When ScAlCO (R-3m) is calculated with DD-RSH-CAM, the calculated excess of the least direct gap over the band gap by DD-RSH-CAM is 1.22 eV.
When wurtzite-derived Mg2SbN3 (Cmc21) is calculated with derived from a search for surface states (r²SCAN), the share of the crystal's semilocal gap that the face keeps is 98 %.
We ran r2SCAN meta-GGA on a (10-1) slab of Sc6O5 (scandium oxide) (C2/m) and found that its surface energy is 1.06 J/m².
We ran r²SCAN+rVV10 on a (100) slab of Li2CdSiSe4 (I-4) (remark: about 1.0 eV more on a face of like energy; a learned potential puts a cut that couldn't be used 0.10 J/m² lower) and found that its semilocal electron affinity is 3.00 eV and its semilocal ionisation energy is 5.96 eV.
Experiment gives HfPd3 (P63/mmc) a volume of 15.57 Å³/atom (diffraction). When HfPd3 intermetallic (Pm-3m) is calculated with r2SCAN meta-GGA, the volume is 15.8 Å³ per atom.
When YAu2Si2 (yttrium gold silicide) (I4/mmm) is calculated with r2SCAN meta-GGA, the formation energy is -0.60 eV per atom.
When Ca2Pd2Al intermetallic (C2/c) is calculated with r2SCAN meta-GGA, the volume is 21.6 Å³ per atom.
We ran HSE06 hybrid DFT on In2AlN3 (indium aluminum nitride) (Cmc21) and found that its calculated least direct gap is 1.76 eV and its calculated band gap with spin-orbit coupling is 1.76 eV.
We ran r2SCAN meta-GGA on the (01-1) surface of Cu9Si2O8(NO3) (P1) (remark: may be polar) and found that its surface energy is 0.42 J/m².
When CeAl2Ge2 (cerium aluminum germanide) (P-3m1) is calculated with r²SCAN+rVV10, the density is 5.17 g/cm³, the energy above competing phases is -29 meV/atom, the cohesive energy is 4.49 eV/atom and the states at Fermi level is 0.44 per eV per atom.
We ran r2SCAN meta-GGA on Ba4Hf3O10 (barium hafnium oxide) (I4/mmm) and found that its density is 7.86 g/cm³, its energy above competing phases is 0 meV/atom and its cohesive energy is 6.83 eV/atom.
When a (131) slab of Ba5SrO6 (barium strontium oxide) (C2/m) is calculated with r2SCAN meta-GGA (remark: with the NH3 split), the adsorption energy of NH3 on a metal or metalloid ion is -0.68 eV.
When BaZnS2 (barium zinc sulfide) (Pnma) is calculated with r²SCAN+rVV10, the density is 4.53 g/cm³, the energy above competing phases is 27 meV/atom and the cohesive energy is 4.22 eV/atom.
We ran the study of a defect (r²SCAN+rVV10, against HSE06's band edges) on a Se interstitial (Se_i) in Mg3HgTe4 (magnesium mercury telluride) (P-43m) and found that its defect's formation energy in mid-gap, under the growth that favours it is 1.74 eV and its interstitial's formation energy in mid-gap, from its element is 0.76 eV.
When LaAu2In4 (Pnma) is calculated with r2SCAN meta-GGA, the magnetic moment is 0.00 μB per atom.
We ran r2SCAN meta-GGA on LiNbN2 (lithium niobium nitride) (R-3m) and found that its shear modulus is 101 GPa and its Young's modulus is 246 GPa.
Experiment gives PtS2 (P-3m1) a formation enthalpy of -110.1 kJ/mol (298 K). We ran r²SCAN+D4 on platinum disulphide (R-3m) and found that its formation energy is -0.44 eV per atom.
When a (010) slab of Cs2ZnTe2 (cesium zinc telluride) (Ibam) is calculated with HSE06, as a correction to r²SCAN+rVV10, the ionisation energy by HSE06 is 3.80 eV and the electron affinity by HSE06 is 0.76 eV.
When NaSi (C2/c) is calculated with HSE06 hybrid DFT, the calculated band gap is 1.63 eV.
When thallium calcium chloride (Pnma) is calculated with r²SCAN+rVV10, the volume is 28.4 Å³ per atom.
When LaMg2Ni9 (R-3m) is calculated with r2SCAN meta-GGA, the shear modulus is 65 GPa and the Young's modulus is 169 GPa.
We ran r2SCAN meta-GGA on Hf3ZrN2 (hafnium zirconium nitride) (Pm) and found that its density is 11.68 g/cm³, its energy above competing phases is 5 meV/atom, its cohesive energy is 7.09 eV/atom and its states at Fermi level is 0.40 per eV per atom.
We ran HSE06 hybrid DFT on Ag2CdSnTe4 (silver cadmium tin telluride) (I-42m) and found that its calculated least direct gap is 0.59 eV and its calculated band gap with spin-orbit coupling is 0.34 eV.
We ran r²SCAN, against HSE06's band edges on a Pb-on-La substitution (Pb_La) in LaAg5F8 (lanthanum silver fluoride) (I-4m2) and found that its defect's acceptor level, above the valence-band top is 1.43 eV and its defect's deepest level, from the nearer band edge is 1.25 eV.